ordered Sn₀.₅Si₀.₅O₂ (space group P6₃mc) was studied in SevenNet-0 (machine-learned potential), where its formation energy from the elements equals -2.04 eV atom⁻¹.
Within Stillinger-Weber (force field), HgZnS2 (space group P3m1) (+1.6% uniaxial strain along [0001]) is found to have a V/N of 22.4 Å3/atom.
ordered PbZr₀.₅Hf₀.₅O₃ (space group Pmm2) was studied in DFT (PBEsol), where its formation energy from the elements equals -2.54 eV atom⁻¹.
B1 MgSe was studied in DFT (PBE), where its V/N equals 20.9 Å3/atom.
Within DFT (PBE), ZrSiN₂O (space group P2₁) is found to have a bulk modulus B0 of 86 GPa.
ZnSc₂SiO₆ (space group I4/m) was studied in MACE-MPA-0 (machine-learned potential), where its formation energy from the elements equals -2.72 eV atom⁻¹.
Within PBE+D3, AuHg3O2 (space group Pmma) (on the lattice of TlHg3O2) is found to have a calculated band gap of 0.00 eV.
As measured, unstrained CdSe (wurtzite, P63mc) has a bulk modulus of 53 GPa. CdSe (space group F-43m) (on the lattice of CdS) was studied in DFT (PBEsol), where its bulk modulus B0 equals 92 GPa.
Within PET-OMAD-S (machine-learned potential), SnC7 (space group P-43m) is found to have a GH of 190.6 GPa, a Hill-averaged Young's modulus of 464.4 GPa, a second-order elastic constant C11 of 458.1 GPa, a second-order elastic constant C12 of 182.6 GPa, a second-order elastic constant C44 of 237.0 GPa and a Voigt-Reuss-Hill Poisson ratio ν_VRH of 0.218.
A freestanding sheet of SnSe was studied in PW91, where its electron affinity χ equals 3.67 eV.
ordered In₀.₅Ga₀.₅Sb (space group P3m1) was studied in DFT (r2SCAN), where its V/N equals 32.0 Å3/atom.
Experiment gives unstrained PbSnO3 (Fd-3m) a band gap of 2.8 eV (powder, UV-vis diffuse reflectance). Within HSE03, PbSnO₃ (space group P4mm) (in the PbTiO₃ lattice) is found to have a calculated smallest direct gap of 3.479 eV.
HfSnSi₂O₈ (space group P2) was studied in mBJ, where its CBM effective mass equals 0.57 m₀.
ordered YPtP₀.₅Sb₀.₅ (space group R3m) was studied in DFT (PBE), where its formation energy from the elements equals -1.12 eV atom⁻¹.
Within DFT (r2SCAN), a freestanding sheet of BiAsSeTe₂ (remark: doubtful) is found to have an electron affinity χ of 4.48 eV.
InTe (space group P6̄m2) was studied in PBE+D3(BJ), where its second-order elastic constant C33 equals 32.79 GPa, its second-order elastic constant C44 equals 11.11 GPa and its Voigt-Reuss-Hill Poisson ratio ν_VRH equals 0.259.
Within DFT (PBEsol), PtPdSi₂ (space group Pmc2₁) is found to have a lattice constant a of 3.541 Å, a b lattice parameter of 6.009 Å, a length of lattice vector c of 5.555 Å, a density ρ of 10.05 g/cm3, an average nearest-neighbor distance of 2.428 Å and a minimum distance from Pt to its nearest neighbors of 2.415 Å.
Li₄CuFeO₄ (space group P2/m) was studied in r2SCAN+rVV10, where its N(E) within ~0.2 eV of EF equals 0.322 states/eV per atom, its spin polarisation of the electronic states near the Fermi level equals -30.74 % and its maximum local spin moment equals 2.541 μ_B.
Within PET-MAD-S 1.6 (machine-learned potential), ZnSnO₃ (space group R3̄) (in the ZnGeO₃ lattice) is found to have a second-order elastic constant C44 of 77.76 GPa.
A sheet of VSSe (on the lattice of MoSSe) was studied in DFT (PBEsol), where its magnetization M equals 0.28 μB per atom.
Within rev-vdW-DF2, ordered CdSe₀.₇₅Te₀.₂₅ (space group P4/mmm) is found to have a V/N of 24.5 Å3/atom.
AlAsO4 (space group P3121) (+4.5% biaxial strain in the (0001) plane) was studied in DFT (PBEsol), where its strain perpendicular to the (0001) plane equals -1.760 %.
Within DFT (PBE), LuIn₂GaO₆ (space group P6̄m2) is found to have a V/N of 13.3 Å3/atom.
Within MACE-MPA-0+D3(BJ) (machine-learned potential), GeSi3O8 (space group P321) (+2% biaxial strain in the (0001) plane) is found to have an energy relative to the unstrained structure of 2.711 meV/atom and a half-trace of the in-plane stress tensor (compression negative) of 1.272 GPa.